| Formula | Space group | Case | expt. | Functional | Remark | Result |
|---|---|---|---|---|---|---|
| ordered GaAs$_{0.8}$Sb$_{0.2}$(010) | Imm2, orthorhombic | film 10.2 angstroms in thickness | - | DFT (PBEsol) | - | calculated lowest direct band-gap energy E$_{dir}$ 0.607 eV |
| CdIn$_{2}$S$_{4}$ | Ama2, orthorhombic | - | CdIn2S4 (Fd-3m): electron mass = 0.19 m_e (single crystal, density-of-states mass from Seebeck and Hall measurements) | DFT (PBEsol) | - | electron band mass 0.17 m_e |
| TiPt$_{3}$Si$_{4}$ | Pm, monoclinic | - | - | r²SCAN+SOC | - | mean density of states in a window of roughly ±0.4 eV centred on E$_{F}$ 0.445 states/eV per atom |
| YBi$_{2}$SbS$_{6}$ | Cm, monoclinic | isolated sheet, 2-layer | - | optB86b-vdW | doubtful | IP 5.79 eV |
| NbMoSe$_{4}$ | P$\bar{6}$m2, hexagonal | neutral Nb$_\text{i}$ center, supercell of 24 atoms | - | DFT (PBE) | doubtful | mean density of states in a window of roughly ±0.4 eV centred on E$_{F}$ 0.325 states/eV per atom |
| GeSc$_{2}$SeTe$_{3}$(010) | Imm2, orthorhombic | film 14.5 angstroms in thickness | - | hybrid DFT (HSE06) | - | calculated bandgap energy 0.88 eV |
| Si$_{2}$CGe | P3m1, trigonal | - | - | DFT (PBEsol) | - | unit cell dimension a 3.435 Å; cell length c 11.84 Å; density 3.865 g/cc; average nearest-neighbour interatomic distance 2.062 Å; shortest interatomic contact 1.893 Å |
| ordered Sb$_{2}$S$_{1.5}$Se$_{1.5}$ | Pm, monoclinic | - | - | PBE+D3(BJ) | - | direction-averaged hole mass m$_{h}$ (harmonic mean) 0.607 m_e |